With HSE06, we obtain for Sr$_2$Cu(HSeO$_3$)$_2$(SeO$_3$)$_2$ [P$\bar{1}$] a calculated electronic band gap of 4.1 eV.
With HSE06, we obtain for CoP2 [P21/c] a calculated electronic band gap of 0.8 eV. Experimentally, CoP2 (P21/c) has a band gap of 0.34 eV (powder, temperature dependence of resistivity).